{"compound": "Cd2ZnTe3", "space_group": "Imm2", "system": "-0.75% uniaxial strain along [001]", "method": "r²SCAN", "atomic volume [Å^3/atom]": 32.8}
{"compound": "Ba3 O9 Sn2 Ta1", "space_group": "P4/mmm, no. 123", "method": "MACE-MPA-0 (machine-learned potential)", "atomic volume [Å^3/atom]": 14.8}
{"compound": "Ba2 Bi1 O6 Ta1", "space_group": "P4/mmm, no. 123", "method": "PBEsol", "atomic volume [Å^3/atom]": 15.8}
{"compound": "Mg1 O3 Zn2", "space_group": "I-4m2, no. 119", "system": "under biaxial strain of +2.4% in the (001) plane", "method": "rigid-ion Morse (force field)", "atomic volume [Å^3/atom]": 11.9}
{"compound": "Ag3 Al5 Cu4", "space_group": "Cmm2, no. 35", "system": "20 GPa", "method": "PET-OMat-S (machine-learned potential)", "atomic volume [Å^3/atom]": 13.4}
{"compound": "Li1 O6 P1 Zr2", "space_group": "P4/mmm, no. 123", "method": "PBE", "atomic volume [Å^3/atom]": 13.8}
{"compound": "TaMoSe2Te2", "space_group": "P-6m2", "system": "-1.2% uniaxial strain along [1-100]", "method": "optB88-vdW", "atomic volume [Å^3/atom]": 24.8}
{"compound": "Ge3N4", "space_group": "I-43d", "method": "SevenNet-l3i5 (machine-learned potential)", "atomic volume [Å^3/atom]": 11.6}
{"compound": "BaTaO3", "space_group": "Pm-3m", "system": "-1% biaxial strain in the (111) plane", "method": "r2SCAN+rVV10", "atomic volume [Å^3/atom]": 13.5}
{"compound": "WP", "space_group": "P63/mmc", "system": "at 10 GPa", "observed": "WP (Pnma) at ambient pressure: volume = 14.39 Å³/atom (diffraction)", "method": "PET-OMat-S (machine-learned potential)", "atomic volume [Å^3/atom]": 14.0}
{"compound": "Bi1 Ge2 Sb1 Te5", "space_group": "Cm, no. 8", "system": "under biaxial strain of -0.8% in the (001) plane", "method": "PBEsol", "atomic volume [Å^3/atom]": 30.1}
{"compound": "Ge2SiN4", "space_group": "Cc", "system": "-3% biaxial strain in the (010) plane", "method": "SevenNet-0 (machine-learned potential)", "atomic volume [Å^3/atom]": 10.5}
{"compound": "lanthanum lutetium oxide", "space_group": "I4/mcm, no. 140", "method": "SevenNet-0 (machine-learned potential)", "atomic volume [Å^3/atom]": 14.6}
{"compound": "tetranickel nitride", "space_group": "P-43m, no. 215", "method": "PBE", "remark": "doubtful", "atomic volume [Å^3/atom]": 10.8}
{"compound": "Cs2 Ge1 I6", "space_group": "Fm-3m, no. 225", "system": "-3.6% [110] uniaxial strain", "method": "PW91", "atomic volume [Å^3/atom]": 43.8}
{"compound": "paraelectric lithium tantalate", "observed": "LiTaO3 (R3c): volume = 10.56 Å³/atom (diffraction)", "method": "MACE-MPA-0 (machine-learned potential)", "atomic volume [Å^3/atom]": 11.0}
{"compound": "Sn3C2Ge", "space_group": "I-4m2", "system": "+1.5% uniaxial strain along [110]", "method": "PBEsol", "atomic volume [Å^3/atom]": 19.8}
{"compound": "Ge1 Si1", "space_group": "Imm2, no. 44", "method": "rSCAN", "atomic volume [Å^3/atom]": 21.4}
{"compound": "Nb3AsP2", "space_group": "C2", "system": "+0.8% biaxial strain in the (001) plane", "method": "PBEsol", "atomic volume [Å^3/atom]": 16.3}
{"compound": "Ge1 N2 O1 Si1", "space_group": "Cm, no. 8", "system": "under biaxial strain of -1% in the (001) plane", "method": "PBEsol", "atomic volume [Å^3/atom]": 12.6}
{"compound": "Ge1 Os1 V1", "space_group": "Cm, no. 8", "method": "PBE", "atomic volume [Å^3/atom]": 14.6}
{"compound": "Ge3SnS2Te2", "space_group": "P4/mmm", "system": "at 1.5 GPa", "method": "LDA", "atomic volume [Å^3/atom]": 23.1}
{"compound": "Bi3GaBr3", "space_group": "Pm-3m", "method": "PBE", "atomic volume [Å^3/atom]": 33.2}
{"compound": "Cd1 Cu1 S2", "space_group": "P-4m2, no. 115", "system": "4 GPa", "method": "PBE", "atomic volume [Å^3/atom]": 20.5}